Simulation summary

When Cu6AlGe (Pmm2) is calculated with SevenNet-l3i5 (machine-learned potential), the average volume per atom is 12.6 Å³/atom. When B1 Ga1 N1 P1 (P-6m2) (biaxially strained by +2.4% in the (0001) plane) is calculated with PBE+D3(BJ), the average volume per atom is 15.6 Å³/atom. When ZrGe2SiO8 (Immm) is calculated with r²SCAN, the average volume per atom is 9.8 Å³/atom. We ran optB88-vdW on ordered Bi2S1.5Te1.5 (C2/m) and found that its average volume per atom is 32.8 Å³/atom. When Ba1 O9 Pb2 Sn3 (P4/mmm) (uniaxially strained by +1.5% along [110]) is calculated with SevenNet-l3i5 (machine-learned potential), the average volume per atom is 14.4 Å³/atom. We ran PBEsol on H1 Mn1 Se2 (Cmcm) and found that its average volume per atom is 17.1 Å³/atom. We ran PBEsol on Fe1 Mn1 Ni1 (Imm2) (biaxially strained by +1.2% in the (001) plane) (remark: doubtful) and found that its average volume per atom is 10.3 Å³/atom. When S8 Ta3 W1 (Cmmm) is calculated with r²SCAN, the average volume per atom is 19.8 Å³/atom. We ran PET-OMAD-S (machine-learned potential) on tetragonal WSi2 (uniaxially strained by -2.25% along [100]) and found that its average volume per atom is 13.2 Å³/atom. In experiments on unstrained WSi2 (I4/mmm), the volume is 13.48 Å³/atom (diffraction). When 21R-SiC is calculated with PET-OMAD-S+D3(BJ) (machine-learned potential), the average volume per atom is 10.2 Å³/atom. Measurements on SiC (P3m1) find a volume of 10.34 Å³/atom (diffraction). When K1 P4 Sc3 V1 (P-43m) (biaxially strained by +2.4% in the (001) plane) is calculated with PET-OMat-S (machine-learned potential), the average volume per atom is 28.1 Å³/atom. We ran PBEsol on zinc blende HgTe (uniaxially strained by +1.6% along [001]) and found that its average volume per atom is 34.7 Å³/atom. When unstrained HgTe (F-43m) is measured, the volume is 34.01 Å³/atom (diffraction). We ran Stillinger-Weber (force field) on hexagonal GaN (biaxially strained by +0.8% in the (11-20) plane) and found that its average volume per atom is 11.6 Å³/atom. In experiments on unstrained GaN (P63mc), the volume is 11.52 Å³/atom (diffraction). When Mg2CdZn2O5 (R3m) (R3m order with 30% unlike pairs) is calculated with PBE, the average volume per atom is 13.2 Å³/atom. When C3 Nb4 Ta2 (C2/m) (ordered, space group C2/m, 39% unlike pairs) is calculated with r²SCAN, the average volume per atom is 14.0 Å³/atom. When ordered AgTa0.5Nb0.5O3 (R-3) (uniaxially strained by +1% along [0001]) is calculated with PBEsol, the average volume per atom is 12.0 Å³/atom. We ran r²SCAN on Bi7 Sb1 (R3m) (uniaxially strained by +2% along [0001]) and found that its average volume per atom is 36.5 Å³/atom. We ran PET-OMat-S (machine-learned potential) on Br4 Cu5 F1 (I4/mmm) (P = 9 GPa) and found that its average volume per atom is 16.8 Å³/atom. We ran MACE-MPA-0 (machine-learned potential) on H1 V2 (I4_1/amd) and found that its average volume per atom is 9.8 Å³/atom. When ordered MnSn1.5Ge0.5 (I4_1/amd) is calculated with PBE, the average volume per atom is 21.1 Å³/atom. We ran PBE on Li4ZnCd3As4 (P-43m) (at 2 GPa) and found that its average volume per atom is 19.6 Å³/atom. When rock-salt TaC (Fm-3m) is calculated with r²SCAN, the average volume per atom is 11.1 Å³/atom. As measured, it has a volume of 11.04 Å³/atom (diffraction). We ran rev-vdW-DF2 on Cu1 O4 Sn3 (P4mm) (P = 6 GPa) and found that its average volume per atom is 14.8 Å³/atom. We ran Stillinger-Weber (force field) on zinc blende ZnS (uniaxially strained by -1.6% along [110]) and found that its average volume per atom is 19.7 Å³/atom. In the lab, unstrained ZnS (F-43m) shows a volume of 20.51 Å³/atom (diffraction).